Simulation summary

At the optB86b-vdW level, cubic potassium hexabromorhenate (Fm-3m, #225) (+2% (111) biaxial strain) (remark: not the ground state) shows a largest spin moment on one atom of 2.350 μB.
According to PET-OMAD-S (machine-learned potential), InSc4N5 (R-3m) has a lowest optical phonon at the zone centre (negative if imaginary) of 99.59 cm⁻¹.
According to DFT (r2SCAN), B2 C1 Mo3 (Amm2, #38) has a density of 8.098 g/cm³, a mean distance to the nearest neighbour of 1.905 Å, a lattice constant a of 6.278 Å, a lattice constant b of 7.628 Å, a lattice constant c of 5.507 Å and a mean distance from the Mo site to its first shell of neighbours of 2.311 Å.
At the r2SCAN+D4 level, Ga2 In2 S1 Se3 (P3m1, #156) shows a formation energy of -0.68 eV per atom.
In the lab, Bi1 S1 Se1 Tl1 (trigonal layered, hexagonal setting, S/Se disordered, R-3m) shows a band gap of 0.03 eV (2 K, infrared magneto-transmission). At the DFT (r2SCAN) level, Bi1 S1 Se1 Tl1 (P4/mmm, #123) shows a calculated band gap of 0.00 eV.
At the hybrid DFT (HSE06) level, MgCdF4 (Cmmm) (+1.5% biaxial strain in the (010) plane) shows a calculated band gap of 6.25 eV.
According to DFT (PBEsol), Ca1 Ni4 O8 (R-3m, #166) has a density of states within about 0.4 eV of the Fermi level of 0.517 states/eV per atom, a spin polarisation near the Fermi level of 43.66 % and a largest spin moment on one atom of 1.157 μB.
At the DFT (PBE) level, alpha-cristobalite silica (P4<sub>1</sub>2<sub>1</sub>2, #92) (uniaxial [001] strain of -1.5%) shows a mean transverse strain of -0.120 %.
At the HSE06@PBE level, lithium metathioborate (P3m1, #156) (uniaxial [0001] strain of -1%) (remark: doubtful: the k-points may have missed a band edge, or a crossing of bands) shows a calculated band gap of 1.73 eV.
In experiments on unstrained Cl1 Cu3 S3 Te1 (R3m), the volume is 20.34 Å³/atom (293 K, diffraction). At the DFT (PBE) level, Cl1 Cu3 S3 Te1 (R3m, #160) (-0.8% (0001) biaxial strain) shows a volume of 20.4 Å³ per atom.
According to DFT (PBE), Al1 N2 W1 (Imm2, #44) has a density of states within about 0.2 eV of the Fermi level of 0.320 states/eV per atom and a mean Fermi velocity of 3.846 10⁵ m/s.
At the DFT (r2SCAN) level, WMoN2 (P3m1) shows a formation energy of -0.17 eV per atom.
Measurements on MnSe (P63mc) find a volume of 24.70 Å³/atom (diffraction). According to PET-OMat-S (machine-learned potential), manganese selenide (P6<sub>3</sub>/mmc, #194) has a volume of 19.1 Å³ per atom.
At the DFT (PBE) level, Al5 As3 P2 (R3m, #160) shows a density of 3.121 g/cm³, a mean distance to the nearest neighbour of 2.422 Å, a lattice constant a of 3.988 Å, a lattice constant c of 48.85 Å and a mean distance from the Al site to its 4 nearest neighbours of 2.443 Å.
According to MACE-MPA-0 (machine-learned potential), Ge1 Ru4 Si3 (R3, #146) has an elastic constant C44 of 97.11 GPa.
According to DFT (PBEsol), Cr4 Ga1 Se8 (F-43m, #216) (in the unit cell of Mo<sub>4</sub>GaSe<sub>8</sub>) has a net magnetic moment of 0.83 μB per atom.
Experiment gives unstrained GaAs (F-43m) a volume of 22.59 Å³/atom (diffraction). According to DFT (LDA), gallium arsenide (-1% (001) biaxial strain) has a volume of 22.0 Å³ per atom.
According to DFT (PBEsol), Ge1 O3 Ti1 (Pm-3m, #221) (remark: without LO-TO splitting) has a highest zone-center phonon frequency of 584 cm⁻¹.
In experiments on CdF2 (Fm-3m), the volume is 13.03 Å³/atom (diffraction). According to DFT (PBEsol), cubic cadmium fluoride has a volume of 13.1 Å³ per atom.
At the PET-MAD-S 1.6 (machine-learned potential) level, Al1 In1 P2 (P3m1, #156) (in the unit cell of GaAlP<sub>2</sub>) shows an elastic constant C44 of 25.16 GPa.
According to DFT (PBEsol), Mg1 O2 Zn1 (P-6m2, #187) (uniaxial [0001] strain of +1.6%) (remark: without LO-TO splitting) has a highest zone-center phonon frequency of 520 cm⁻¹.
At the PBE+U level, Co1 K3 O8 V2 (C2/m, #12) shows a largest spin moment on one atom of 3.100 μB.
According to DFT (PBE), Ag1 Cu7 O4 (P2/m, #10) has a volume of 14.1 Å³ per atom.
At the DFT (LDA) level, O12 S3 Sn2 (R-3, #148) shows a calculated band gap of 2.64 eV.
At the DFT (PBEsol) level, Cu1 In2 (Amm2, #38) (at 2 gigapascals) (remark: doubtful) shows a longest distance from In to its first shell of neighbours of 3.275 Å.
According to HSE06@PBE, Al1 Ga1 N4 Y2 (P3m1, #156) (at 3 gigapascals) has a calculated smallest direct gap of 2.651 eV.
According to PBE+U, CaAgNiF6 (P-31c) has a volume of 14.3 Å³ per atom.
According to DFT (PBEsol), MoNi3 (Pmmn) (+1.5% shear strain between [010] and [001]) has a density of states within about 0.2 eV of the Fermi level of 0.780 states/eV per atom, an energy relative to the unstrained cell of 0.870 meV/atom and a shear stress of 1.613 GPa.
At the DFT (PBEsol) level, Al2 C2 Mo3 Ti1 (P3m1, #156) (uniaxial [0001] strain of -1%) shows a lattice constant a of 3.008 Å, a lattice constant c of 13.29 Å, a density of 6.597 g/cm³, a mean distance to the nearest neighbour of 2.254 Å, a shortest distance from Mo to its first shell of neighbours of 2.098 Å and a longest distance from Mo to its first shell of neighbours of 2.101 Å.
At the DFT (r2SCAN) level, CaZnO2 (I41/amd) shows a volume of 11.9 Å³ per atom.
At the DFT (PBE) level, Ag3 Ni4 Sn11 (Amm2, #38) shows a largest spin moment on one atom of 0.000 μB.
When TiN (Fm-3m) is measured, the C44 is 163 GPa (cubic). At the DFT (PBE) level, titanium nitride shows an elastic constant C44 of 160.1 GPa.